Simulation summary

rhombohedral antimony (R-3m, #166) by PBEsol (remark: doubtful) => DOS within ~0.4 eV of EF 0.164 states/eV per atom
PdAu2In3 (Cmmm, #65) by PBEsol (remark: doubtful) => DOS within ~0.4 eV of EF 0.369 states/eV per atom
Zn6SSe5 (C2/m, #12) by PW91 (remark: doubtful) => DOS within ~0.4 eV of EF 0.179 states/eV per atom
W2Zr2Se7Te (P3m1, #156), using the W2Mo2Se7Te cell parameters by rev-vdW-DF2 => DOS within ~0.4 eV of EF 0.459 states/eV per atom
NbMo3S8 (Imm2), +1.6% biaxial strain in the (010) plane by LDA (remark: doubtful) => DOS within ~0.4 eV of EF 0.236 states/eV per atom
klockmannite copper(II) selenide, biaxial ε∥ = -2.4%, (0001) plane by PBEsol => DOS within ~0.4 eV of EF 0.274 states/eV per atom
CdNb2Se6 (P42/mnm), on the lattice of ZnNb2Se6 by PBEsol => DOS within ~0.4 eV of EF 0.463 states/eV per atom
AlWN2 (P-6m2, #187) by WC => DOS within ~0.4 eV of EF 0.351 states/eV per atom
CaNi4O8 (R-3m, #166) by PBEsol (remark: doubtful) => DOS within ~0.4 eV of EF 0.524 states/eV per atom, spin polarisation near the Fermi level 41.73 %
GaB2N3 (P-6m2, #187) by r2SCAN+D3(BJ) => DOS within ~0.4 eV of EF 0.230 states/eV per atom
tungsten disulfide (WS2) (P21/c, #14), -1% [001] uniaxial strain by PW91 => DOS within ~0.4 eV of EF 0.253 states/eV per atom
Hf3NbO8 (Amm2) by WC (remark: doubtful: the average over energy may be far from the value at the Fermi level itself, and can even change the other way) => DOS within ~0.4 eV of EF 0.311 states/eV per atom
NbW (I41/amd, #141) by PBE => DOS within ~0.4 eV of EF 0.697 states/eV per atom, configurational energy (Cmmm ordering taken as zero) 0.487 meV/atom
RuCoNi2Si8 (P2/m) by LAK => DOS within ~0.4 eV of EF 0.244 states/eV per atom
indium (In) (C2/m, #12) by r²SCAN => DOS within ~0.4 eV of EF 0.475 states/eV per atom, frequency of the highest optical mode at Γ in the computed cell 117.8 cm-1
InAl5N5Sb (P3m1, #156), biaxial ε∥ = +2%, (0001) plane by PBEsol => DOS within ~0.4 eV of EF 0.133 states/eV per atom, E_strained − E_unstrained 9.455 meV/atom, mean in-plane stress (negative in compression) 5.569 GPa
chromium ditelluride (CrTe2) (Pa-3, #205), opposite spins on successive (001) layers by PBEsol => DOS within ~0.4 eV of EF 0.629 states/eV per atom, max. atomic spin moment ms 2.395 Bohr magnetons, total energy with respect to the ferromagnetically initialized calculation 47.54 meV per Cr atom
CsW3Cl9 (P-3, #147), +1.6% biaxial strain in (0001), no Poisson relaxation by PBEsol (remark: doubtful: the average over energy may be far from the value at the Fermi level itself, and can even change the other way) => DOS within ~0.4 eV of EF 0.414 states/eV per atom
VS2 (Pbcn) by AM05 => DOS within ~0.4 eV of EF 0.632 states/eV per atom
V2GaO4 (Fd-3m, #227), biaxial ε∥ = -2%, (110) plane by AM05 => DOS within ~0.4 eV of EF 0.645 states/eV per atom
Fe2Ga (Cmmm, #65) by LAK => DOS within ~0.4 eV of EF 0.354 states/eV per atom, max. atomic spin moment ms 2.619 Bohr magnetons
SnGeSi2Se8 (Pmmm, #47) by PBE+D3 => DOS within ~0.4 eV of EF 0.505 states/eV per atom
Fe4AsPCl2 (P4mm, #99), ferromagnetic by r²SCAN => DOS within ~0.4 eV of EF 0.522 states/eV per atom, spin polarisation near the Fermi level -9.87 %, max. atomic spin moment ms 2.648 Bohr magnetons
Zr6CN5 (C2/m, #12), +1.5% biaxial strain in (010), no Poisson relaxation by PBE => DOS within ~0.4 eV of EF 0.309 states/eV per atom, E_strained − E_unstrained 10.01 meV/atom, mean in-plane stress (negative in compression) 8.509 GPa
Sn2SiGeSe8 (P-1, #2), pressurized to 4 GPa by revPBE => DOS within ~0.4 eV of EF 0.277 states/eV per atom
Cu3CdGe4O8 (Pm) by PBE => DOS within ~0.4 eV of EF 0.464 states/eV per atom
α-tin (Fd-3m, #227), pressurized to 0.5 GPa by LDA => DOS within ~0.4 eV of EF 0.074 states/eV per atom
NbWMo2Se8 (P3m1, #156) by LDA => DOS within ~0.4 eV of EF 0.213 states/eV per atom
PdCrO2 (C2/m, #12) by LDA => DOS within ~0.4 eV of EF 0.350 states/eV per atom, max. atomic spin moment ms 1.988 Bohr magnetons [measured: PdCrO2 (R-3m): ordered moment 2.2 μB (for Cr, at 2 K, by neutron diffraction, on a single crystal)]
Ti5Ge3 (P63/mcm, #193), uniaxially strained by +3% along [0001], zero transverse strain by PBEsol => DOS within ~0.4 eV of EF 0.793 states/eV per atom, E_strained − E_unstrained 11.17 meV/atom, applied uniaxial stress (σ > 0 for tension) 7.327 GPa
LiAg3O2 (Pn-3m, #224), using the Na3LiO2 cell parameters by r²SCAN => DOS within ~0.4 eV of EF 0.464 states/eV per atom
Ti3VO8 (Cmmm), +1.2% biaxial strain in the (001) plane by PBEsol (remark: doubtful) => DOS within ~0.4 eV of EF 0.291 states/eV per atom, spin polarisation near the Fermi level 82.70 %